Computed values

According to r²SCAN, NbW2RuC4 in Cmm2 has an electron-phonon coupling constant λ of 0.257 and an electrons' mean free path at 300 K of 8.576 nm. According to r2SCAN+D4+SOC, Ca4CuAu3Ga2 in Cm has a density of states within about 0.4 eV of the Fermi level of 0.457 states/eV per atom and an energy of mixing from Ca2Cu2Ga and Ca2Au2Ga in the Immm structure of -11.61 meV/atom. At the SevenNet-0 (machine-learned potential) level, Pb2AlNbO6 in Fm-3m shows a volume of 12.5 Å³ per atom. At the EAM (force field) level, Mg2Pb3 in R-3m (remark: doubtful: it relaxed to a cell whose proportions differ from the given one's by over 8%) shows a volume of 27.0 Å³ per atom. At the r²SCAN level, Hg2Cd3S4Se in R3m (+3% biaxial strain in the (0001) plane) shows a lowest optical phonon at the zone centre (negative if imaginary) of 20.47 cm⁻¹. At the rev-vdW-DF2 level, SrCaZnAs2 in Cmc21 shows a hole mass (harmonic mean over directions) of 0.212 m_e. According to AM05, Mg4IrCu in I422 (at 7.5 GPa) has a volume of 16.4 Å³ per atom. According to SCAN, Cu3Au-type Au3Li (on the lattice of Au3Cu) has a calculated band gap of 0.00 eV. According to MACE-MPA-0+D3(BJ) (machine-learned potential), ScYTa2O8 in P2 has a volume of 12.3 Å³ per atom. According to TASK, BaTeI in Immm (remark: doubtful) has a mean electron effective mass of 0.46 electron masses. According to LDA, MgScAlO4 in Imma (remark: doubtful: it includes the strain energy of another functional's geometry) has an energy of mixing from MgAl2O4 and MgSc2O4 in the Fd-3m structure of 47.93 meV/atom. At the PBEsol level, MgV2Rh3 in P4/mmm shows a Drude plasma energy (along c) of 4.197 eV, a resistivity times mean free path, ρλ (mean over directions) of 7.561 10⁻¹⁶ Ω m², a resistivity times mean free path, ρλ (in the basal plane) of 6.531 10⁻¹⁶ Ω m², a resistivity times mean free path, ρλ (along c) of 11.04 10⁻¹⁶ Ω m², a Poisson's ratio (Hill average) of 0.311 and a longitudinal speed of sound in a polycrystal of 5.722 km/s. According to HSE06, CaSnSeO6 in P312 has a calculated smallest direct gap of 4.419 eV. According to vdW-DF3-opt2, In2GaAlN4 in R3m has a volume of 13.4 Å³ per atom. At the PBEsol level, AlBAs2 in P-4m2 (remark: without LO-TO splitting) shows a highest zone-center phonon frequency of 604 cm⁻¹. At the PBEsol level, In2GaAlP4 in P3m1 (at 8 GPa) shows a lowest optical phonon at the zone centre (negative if imaginary) of 32.12 cm⁻¹. At the vdW-DF3-opt1 level, Al2GaB2P5 in Cm shows a calculated band gap of 0.42 eV. According to r²SCAN, In3AsSeS in C2 has a density of states within about 0.4 eV of the Fermi level of 0.266 states/eV per atom and a highest zone-centre vibration of the computed cell of 183.2 cm⁻¹. According to PBEsol, SnZrF6 in Fm-3m has a volume of 21.3 Å³ per atom. Experimentally, SnZrF6 (P2/c) has a volume of 13.83 Å³/atom (295 K, diffraction). According to r2SCAN+SOC, HgAu5Cu2 in I4/mmm (remark: doubtful: the cell and its end members may not have kept one structure) has an energy of mixing from Au3Cu and Hg3Cu in the Pm-3m structure of -5.168 meV/atom. At the HLE16 level, KSrHgP in F-43m shows a hole mass (harmonic mean over directions) of 0.414 m_e. According to PET-MAD-S 1.6 (machine-learned potential), ZrIrPdAl in F-43m has a volume of 16.2 Å³ per atom. According to HSE06, In4GaAsSb4 in Imm2 (at 6 GPa) has a calculated smallest direct gap of 0.711 eV. According to r²SCAN, Mg4SSe2Te in R3m has a formation energy of -1.38 eV per atom. According to MS2, SrMg2Zn2 in I4/mmm (remark: doubtful: it includes the strain energy of another functional's geometry) has a formation energy of -0.13 eV per atom. According to r²SCAN, Ni7Cu in Fm-3m (on the lattice of Pd7Cu) has a spin polarisation near the Fermi level of -75.96 % and a largest spin moment on one atom of 0.899 μB. At the r²SCAN level, VWRhNi in Pmmm shows a lowest optical phonon at the zone centre (negative if imaginary) of 141.7 cm⁻¹. At the PBEsol level, ZrIr2Li in P4/mmm shows a density of states within about 0.2 eV of the Fermi level of 0.547 states/eV per atom, a shear modulus (Hill average) of 70.20 GPa, a Young's modulus (Hill average) of 187.3 GPa, an elastic constant C11 of 267.0 GPa, an elastic constant C12 of 121.9 GPa and an elastic constant C13 of 170.5 GPa. According to optB88-vdW, monoclinic fergusonite LuNbO4 (remark: doubtful: it includes the strain energy of another functional's geometry) has a formation energy of -3.48 eV per atom. According to GFN1-xTB (tight binding), Bi3SbSe2Te4 in R3m (+1.5% uniaxial strain along [1-100]) has an energy relative to the unstrained cell of 0.875 meV/atom and a uniaxial stress, positive in tension of 0.662 GPa. According to r²SCAN, InAl2N3 in P-3m1 (+1.6% uniaxial strain along [11-20]) has a lattice constant a of 3.002 Å, a lattice constant c of 7.444 Å, a density of 5.965 g/cm³, a mean distance to the nearest neighbour of 2.078 Å, a shortest distance from In to its first shell of neighbours of 2.260 Å and a longest distance from In to its first shell of neighbours of 2.279 Å. At the r²SCAN level, In2TlAl2Sb5 in Imm2 (at 6 GPa) shows a lattice constant a of 4.397 Å, a lattice constant b of 21.98 Å, a lattice constant c of 6.188 Å, a density of 6.091 g/cm³, a mean distance to the nearest neighbour of 2.651 Å and a shortest distance from Sb to its first shell of neighbours of 2.585 Å.